DFT results

According to SevenNet-l3i5 (machine-learned potential), MnCoGe in P63/mmc has a volume per atom of 12 Å³ per atom.

According to r2SCAN meta-GGA, LaSrO4 in C2/m, No. 12 (C2/m order with 54% unlike pairs) has a density of 4.997 g/cm³, a mean nearest-neighbor separation of 2.028 angstrom, a cell parameter a of 14.60 angstrom, a lattice parameter b of 4.076 angstrom, a c of 6.976 angstrom and a β (conventional cell) of 111.5 deg.

According to LAK, sodium bismuth disulfide (NaBiS2) in Cmmm, No. 65 (remark: doubtful: it includes the strain energy of another functional's geometry) has a formation energy of -0.9 eV per atom.

At the PET-OMAD-S (machine-learned potential) level, CV2 in Pbcn, No. 60 (+2% uniaxial strain along [100]) shows a strain energy per atom of 3.630 meV per atom and an applied uniaxial stress (σ > 0 for tension) of 5.400 GPa.

According to DFT (PBEsol), Cu6Si2O7 in P2/c, No. 13 has a formation energy of -1.2 eV per atom.

According to rev-vdW-DF2, PbCa2Br6 in P-31m, No. 162 has a volume per atom of 33 Å³ per atom.

According to HSE06 hybrid DFT, OsMoNb6 in Pmmm, No. 47 has a calculated bandgap energy of 0.0 eV.

According to PET-OMat-S (machine-learned potential), AgPt in R-3m, No. 166 (-0.5% biaxial strain in the (0001) plane) has a volume per atom of 16 Å³ per atom.

At the HISS level, C34H20F4O2 in P-1 (at 4.5 GPa) (remark: doubtful) shows an electron band mass of 2.13 m_e.

According to HSE06 hybrid DFT, Pb5S2SeTe2 in I4mm, No. 107 (at 4 GPa) has a cell parameter a of 4.314 angstrom, a c of 30.53 angstrom, a density of 8.384 g/cm³, a mean nearest-neighbor separation of 2.942 angstrom, a shortest Pb–X distance (X in the first shell) of 2.847 angstrom and a first-shell Pb bond distance (max.) of 3.275 angstrom.

According to DFT (PBEsol), ZnRb2F2I2 in I4/mmm, No. 139 has a density of 4.774 g/cm³, a mean nearest-neighbor separation of 2.592 angstrom, a cell parameter a of 4.712 angstrom, a c of 16.55 angstrom and a ⟨d_NN⟩ (Zn site, 4-fold coordination) of 2.356 angstrom.

According to SevenNet-0 (machine-learned potential), Y2Ni4AlGe3 in P-4m2 (-1.5% uniaxial strain along [100]) has a volume per atom of 16 Å³ per atom.

At the r2SCAN meta-GGA level, Li7Rh in Fm-3m, No. 225 shows a cell parameter a of 7.924 angstrom, a density of 2.022 g/cm³, a mean nearest-neighbor separation of 2.801 angstrom, a shortest Li–X distance (X in the first shell) of 2.801 angstrom and a first-shell Li bond distance (max.) of 2.801 angstrom.

According to HSE06 hybrid DFT, Mg6FeS6O2 in I4/mmm has a formation energy of -1.4 eV per atom.

At the HSE06 hybrid DFT level, GaAg7 in Fmmm, No. 69 shows a formation energy of 0.0 eV per atom.

According to HISS, CH4N2Se in Pmc21, No. 26 (+5.4% shear strain between [100] and [001]) has an electron band mass of 1.66 m_e.

At the r2SCAN+D4+SOC level, SiCl2F3I in Cmce shows a volume per atom of 23 Å³ per atom.

At the r2SCAN meta-GGA level, Zr2SC MAX phase in P63/mmc, No. 194 shows a volume per atom of 16 Å³ per atom. Experimentally, it has a volume of 15.12 Å³/atom (diffraction).

At the r2SCAN meta-GGA level, Ni4Au3 in C2/m, No. 12 (on the lattice of Rh3Ni4) shows a density of states N(E) averaged over approximately E_F ± 0.2 eV of 1.130 states/eV per atom, a spin polarization around the Fermi energy of -71.19 % and a max. atomic spin moment m_s of 0.560 μB.

According to MS-PBEl, wolframite-type manganese(II) molybdate (-0.75% biaxial strain in the (001) plane) has a volume per atom of 11 Å³ per atom. Experimentally, unstrained MnMoO4 (C2/m) has a volume of 14.23 Å³/atom (diffraction).

At the r2SCAN meta-GGA level, MoNb10 in C2/m, No. 12 (at 8 GPa) shows a density of states N(E) averaged over approximately E_F ± 0.4 eV of 1.201 states/eV per atom.

According to HSE06+D3(BJ), XeC2O4F2 in C2/m, No. 12 (remark: doubtful) has a direction-averaged hole mass m_h (harmonic mean) of 4.865 m_e.

According to TASK, C12H8O4S4 in C2221, No. 20 (+1.2% biaxial strain in the (001) plane) has a calculated bandgap energy of 2.1 eV.

At the r2SCAN+D3(BJ) level, Mg3Sn2ZnO6 in P4mm (at 3 GPa) shows an electron band mass of 0.30 m_e.